DFT results

Crystal; Space group; System; Theory; Remark; Result; expt.
AsScSe₂Te; R3m; -; r²SCAN+D3(BJ); -; formation energy per atom -0.82 eV atom⁻¹; -
CuAu-ordered InCuTe₂; -; -; revPBE; without LO-TO splitting; highest phonon wavenumber at q = 0 (without LO–TO splitting) 164 1/cm; -
Al3FeCo2Ni2; I4mm; +1.6% uniaxial strain along [100]; EAM (force field); -; "energy relative to the unstrained structure 1.366 meV/atom; σ (uniaxial, tension positive) 2.125 GPa"; -
Fe₂CoO₄; Fd3̄m; +1% (001) biaxial strain; PBEsol; -; mean atomic volume 9.2 A^3/atom; -
K₄SbTaO₆; P3; [0001] axis strained uniaxially by -4.5%; SevenNet-l3i5+D3(BJ) (machine-learned potential); -; "energy relative to the unstrained structure 14.56 meV/atom; σ (uniaxial, tension positive) -6.427 GPa"; -
ordered Ge₀.₇₅Si₀.₂₅O₂; C2; -; GLLB-SC; -; effective mass of electrons 0.56 m_0; -
fluorite CdF₂; Fm3̄m; -; PBEsol; -; mean atomic volume 13.1 A^3/atom; volume 13.03 Å³/atom (diffraction)
Li₃SbS₄; P4̄3m; -; PBE; -; formation energy per atom -0.79 eV atom⁻¹; -